{"formula": "V5CoSi2", "sg": "P-4m2", "xc": "PET-OMat-S (machine-learned potential)", "VRH shear modulus G [GPa]": 96.78, "Young's modulus (Voigt–Reuss–Hill average) [GPa]": 248.2, "elastic constant C11 [GPa]": 318.3, "elastic constant C12 [GPa]": 135.6, "elastic constant C13 [GPa]": 103.1, "elastic constant C33 [GPa]": 390.5}
{"formula": "In3GaS4", "sg": "Cm", "case": "-2% biaxial strain in the (100) plane", "xc": "TPSSh", "computed bandgap energy [eV]": 2.0}
{"formula": "monoclinic benzene (C6H6)", "case": "at 0.5 GPa", "xc": "rVV10", "V/N [A^3/atom]": 9, "experiment": "C6H6 (P21/c) at ambient pressure: volume 8.37 Å³/atom (120 K, diffraction)"}
{"formula": "trigonal As4 B3 Ga3 P2", "sg": "P3m1", "xc": "LDA", "computed E_g (direct) [eV]": 0.256}